Simulation summary

We ran r2SCAN on Ba6WO6F6 (R-3) and found that its V/N is 18.9 A^3/atom.

When Ti4Al2CO (P-3m1) is calculated with r2SCAN, the V/N is 13.4 A^3/atom.

When MgHf2N3 (Cmmm) is calculated with r2SCAN, the V/N is 11.2 A^3/atom.

We ran r2SCAN on Zr2Nb2Zn (P4/mmm) and found that its V/N is 19.2 A^3/atom.

When Ba4SrO5 (Cmcm) is calculated with HSE06, the V/N is 20.4 A^3/atom.

We ran r2SCAN on YZr2Pt2CuSb4 (Cc) and found that its V/N is 21.3 A^3/atom.

We ran HSE06 on CuBe30BSe32 (P-42m) and found that its V/N is 17.1 A^3/atom.

When YAgGe2Te4 (R3m) is calculated with r2SCAN, the V/N is 30.1 A^3/atom.

When Ta7Nb11Te24 (Pm) is calculated with rev-vdW-DF2, the V/N is 25.8 A^3/atom.

We ran r2SCAN+rVV10 on alpha-AgVO3 and found that its V/N is 13.9 A^3/atom. Experimentally, AgVO3 (C2/c) has a volume of 14.08 Å³/atom (diffraction).

When CuGeSiBAs4 (I-4) is calculated with r2SCAN, the V/N is 19.1 A^3/atom.

We ran r2SCAN on Tl2Pt3S4 (Fddd) and found that its V/N is 23.2 A^3/atom.